Simulation summary

formula	space group	system	theory	remark	result	experiment
orthorhombic ordered CsLi2P0.5Sb0.5	Pmm2	-	r2SCAN+D4	-	formation energy per atom -0.66 eV atom⁻¹	-
CrFe2Pd2	I4/mmm	at 4.5 GPa	DFT (r2SCAN)	doubtful	lowest zone-centre optic mode frequency (negative when imaginary) 99.59 1/cm	-
SiSSe	C2/m	at 2 GPa	HSE06+D3	-	lattice parameter a 11.02 angstrom; cell parameter along the b axis 5.619 angstrom; lattice constant c 5.358 angstrom; theoretical density 3.182 g cm⁻³; ⟨d_NN⟩ 2.168 angstrom; minimum first-shell coordination distance d_min of Si 2.121 angstrom	SiSSe (phase not stated) at ambient pressure: density 2.67 g/cm³ (orthorhombic, shock-synthesised, X-ray density)
trigonal Ta4Zr2C3 (tantalum zirconium carbide)	P3m1	-	DFT (LDA)	-	formation energy per atom -0.61 eV atom⁻¹	-
PdAuCu	I4mm	-	DFT (PBEsol)	-	electronic density of states near the Fermi level (within about 0.2 eV) 0.368 states/eV per atom; average band velocity magnitude at E_F 7.525 10⁵ m/s; G_H 43.75 GPa; Hill-averaged Young's modulus 121.6 GPa; c11 226.1 GPa; c12 148.9 GPa	-
monoclinic InAl2S3 (indium aluminum sulfide)	C2/m	-	HSE06+D3(BJ)	-	computed direct band gap 2.579 eV; reciprocal of the direction-averaged inverse hole effective mass 1.196 mₑ; G_H 17.47 GPa; Hill-averaged Young's modulus 44.52 GPa; Hill-averaged Poisson ratio 0.274	-
orthorhombic CaO2 (calcium peroxide)	Cmcm	(001)-plane biaxial strain: -1.5%	DFT (PBEsol)	-	strain energy 3.879 meV atom⁻¹; average in-plane stress (σ_xx + σ_yy)/2 (tensile > 0) -2.689 GPa	-
trigonal Zr6C2B	P-31m	-	DFT (r2SCAN)	-	intrinsic resistivity at 300 K 35.7 μΩ·cm	-
monoclinic BaAgAuF6 (barium silver gold fluoride)	C2	-	DFT (LDA)	-	cell volume per atom 15.8 Å³/atom	-
tetragonal TiSiC2	P-4m2	pressure: 15 GPa	DFT (LDA)	-	computed VBM–CBM gap 0.27 eV	-
InAl4BP6	P3m1	-	SevenNet-0 (machine-learned potential)	-	incompressibility 80 GPa	-
tetragonal YCuMnGe2 (yttrium copper manganese germanide)	I-4m2	+1.5% strain applied along the [110] axis	DFT (PBEsol)	-	electronic density of states near the Fermi level (within about 0.2 eV) 0.522 states/eV per atom; spin polarization ratio near the Fermi energy -26.64 %; largest single-site spin moment (m_max) 2.907 μ_B; strain energy 1.407 meV atom⁻¹; applied uniaxial stress (σ > 0 for tension) 1.822 GPa	-
CsRb2YI6	R3	-	DFT (PBEsol)	doubtful	reciprocal of the direction-averaged inverse hole effective mass 4.848 mₑ	-
BaSr3S4	Cmmm	-	PET-OMat-S+D3(BJ) (machine-learned potential)	-	incompressibility 49 GPa	-
tetragonal Zr4RuCu intermetallic	P4/mmm	-	revTPSS	-	formation energy per atom -0.25 eV atom⁻¹	-
monoclinic TlCl2Br	Cm	pressure: 3 GPa	rVV10	-	cell volume per atom 26.3 Å³/atom	-
tetragonal Hf2Ni2GaSb (hafnium nickel gallium antimonide)	I-42d	-	DFT (PBEsol)	-	reciprocal of the direction-averaged inverse hole effective mass 0.594 mₑ; G_H 83.99 GPa; Hill-averaged Young's modulus 211.1 GPa; c11 262.0 GPa; c12 86.95 GPa; c13 85.61 GPa	-
rhombohedral BaLa2SnO6 (barium lanthanum tin oxide)	R3	+3% axial strain along [0001] at fixed cross-section	DFT (r2SCAN)	-	computed VBM–CBM gap 3.69 eV	-
rhombohedral Cs2SrS2O8	R-3m	-	MACE-MPA-0 (machine-learned potential)	-	c11 37.99 GPa; c12 44.52 GPa; c13 17.30 GPa; c33 40.69 GPa; c44 12.71 GPa	-
ScYO4	Cm	-	PET-OMat-S+D3(BJ) (machine-learned potential)	-	lowest zone-centre optic mode frequency (negative when imaginary) 163.8 1/cm; lattice thermal conductivity at 300 K, averaged over x, y and z 11.69 W/m-K; mean phonon thermal conductivity κ_ph at 300 K, excluding phonon-isotope scattering 11.70 W/m-K	-
monoclinic C3IN	P21/m	-	rVV10	without LO-TO splitting	highest Γ-point phonon frequency 2232 1/cm	-
cubic double perovskite strontium aluminum niobate	-	-	TM	-	formation energy per atom -3.16 eV atom⁻¹	-
tetragonal AgCuIn2Te4 (silver copper indium telluride)	I-4	-	DFT (r2SCAN)	-	cell volume per atom 32.1 Å³/atom	-
half-Heusler MgPtSb	-	-	r2SCAN-L	-	formation energy per atom -0.70 eV atom⁻¹	-
HfZr2N	C2	-1% uniaxial strain along [100]	DFT (PBEsol)	without LO-TO splitting	highest Γ-point phonon frequency 527 1/cm	-
tetragonal Ag2SI4	I4/m	-	DFT (r2SCAN)	-	theoretical density 5.149 g cm⁻³; ⟨d_NN⟩ 2.774 angstrom; lattice parameter a 7.858 angstrom; lattice constant c 7.892 angstrom; mean S-site bond distance (CN = 4) 2.736 angstrom	-
orthorhombic TlInZnSiTe4	I222	+1.5% strain applied along the [100] axis	DFT (PBEsol)	-	cell volume per atom 28.7 Å³/atom	-
trigonal ordered Sn0.25Si0.25Ge0.5	P3m1	pressure: 4.5 GPa	DFT (r2SCAN)	-	relative volume change -5.840 %	-
3R-molybdenum diselenide	R3m	-1% strain applied along the [11-20] axis	rVV10	without LO-TO splitting	highest Γ-point phonon frequency 329 1/cm	MoSe2 (bilayer, P63/mmc): highest zone-centre phonon 354 cm⁻¹ (few layers, 2 layers, 4 K, near-resonant Raman)
trigonal MgYCu2Ga2 intermetallic	P-3m1	at the lattice parameters of MgYIr2Ga2	DFT (r2SCAN)	-	electronic density of states near the Fermi level (within about 0.2 eV) 0.476 states/eV per atom; directionally averaged bare plasma frequency 5.611 eV; ħω_p,ab 5.653 eV; intraband plasma frequency ω_p (E ∥ c) 5.526 eV; directionally averaged resistivity–mean free path product 10.77 10⁻¹⁶ Ω m²; resistivity–mean free path product in the basal plane 11.03 10⁻¹⁶ Ω m²	-
tetragonal TiZn2Sb (titanium zinc antimonide)	I-4m2	-	DFT (r2SCAN)	-	basal-plane ρ_e-ph at 300 K 24.70 μΩ·cm; phonon resistivity ρ_ph parallel to c at T = 300 K 36.44 μΩ·cm; electron-phonon coupling constant λ 0.338; electronic mean free path at T = 300 K 6.268 nm	-
Pb2Ag2SeTeF2	P4mm	-	AM05	-	cell volume per atom 20.9 Å³/atom	-